Crystal & Symmetry & Case & Functional & Atomic volume [Å³ per atom] & experiment \\
\hline
intermetallic Zn$_{7}$Cu & Fmmm, #69 & -1.5% biaxial strain in the (010) plane & DFT (PBEsol) & 13 & - \\
Mg$_{2}$SnSiN$_{4}$ & I$\bar{4}$2m, #121 & -0.5% uniaxial strain along [001] & DFT (r2SCAN) & 12 & - \\
scandium gold germanide (Sc$_{2}$AuGe$_{3}$) & P3m1, #156 & - & DFT (PBEsol) & 18 & - \\
intermetallic Y$_{5}$CoHg$_{4}$ & P4/mmm, #123 & at 1 GPa & DFT (PBEsol) & 23 & - \\
platinum indium germanide (Pt$_{5}$InGe) & P4/mmm, #123 & +0.75% biaxial strain in the (001) plane & DFT (PBEsol) & 16 & - \\
CaYPd4Si2P2 & P4mm & - & DFT (r2SCAN) & 17 & - \\
rubidium tantalum hydride (RbTaH$_{6}$) & Cmme, #67 & at 2.5 GPa & rVV10 & 11 & - \\
GePbC & Ima2, #46 & at 9 GPa & DFT (PBEsol) & 17 & - \\
VMo$_{3}$S$_{7}$Te & P3m1, #156 & - & r²SCAN+D3(BJ) & 19 & - \\
intermetallic Mo$_{4}$IrRhCo$_{2}$ & P4/mmm, #123 & - & DFT (r2SCAN) & 14 & - \\
CaLaSe2 & P4/mmm & -0.75% biaxial strain in the (001) plane & PBEsol+SOC & 26 & - \\
intermetallic Co$_{6}$Ru & C2/m, #12 & - & DFT (PBEsol) & 11 & - \\
gallium aluminum arsenide (Ga$_{4}$Al$_{3}$As$_{7}$) & R3, #146 & - & DFT (PBEsol) & 23 & - \\
magnesium cadmium mercury telluride (Mg$_{2}$Cd$_{2}$HgTe$_{5}$) & Cm, #8 & +1% biaxial strain in the (001) plane & DFT (r2SCAN) & 35 & - \\
HfSiO$_{4}$ & F$\bar{4}$3m, #216 & -2.4% uniaxial strain along [110] & SCAN+rVV10 & 22 & unstrained HfSiO4 (I41/amd): volume 10.73 Å³/atom (diffraction) \\
Mg$_{2}$PN$_{3}$ & Cmc2$_{1}$, #36 & -1.2% biaxial strain in the (100) plane & DFT (r2SCAN) & 11 & unstrained Mg2PN3 (Cmc21): volume 10.87 Å³/atom (diffraction) \\